Calculated properties

In the lab, CuCr2Se4 (Fd-3m) shows an ordered moment of 2.3179 μB (spinel, for Cr, 298 K, B site) and a saturation moment per atom of 0.68 μB (5 K, magnetometry). DFT-r2SCAN gives spinel CuCr2Se4 a largest site-resolved magnetic moment of 2.86 μ_B, a J_s of 0.44 T and a magnitude of the spin polarisation P at the Fermi energy of 52 %.

r2SCAN+rVV10 predicts that FeOI [Pmmn] has a largest site-resolved magnetic moment of 3.65 μ_B, a J_s of 0.00 T and a magnetic energy difference ΔE = E_other − E_FM (lowest-energy other order) of -162 meV per magnetic atom.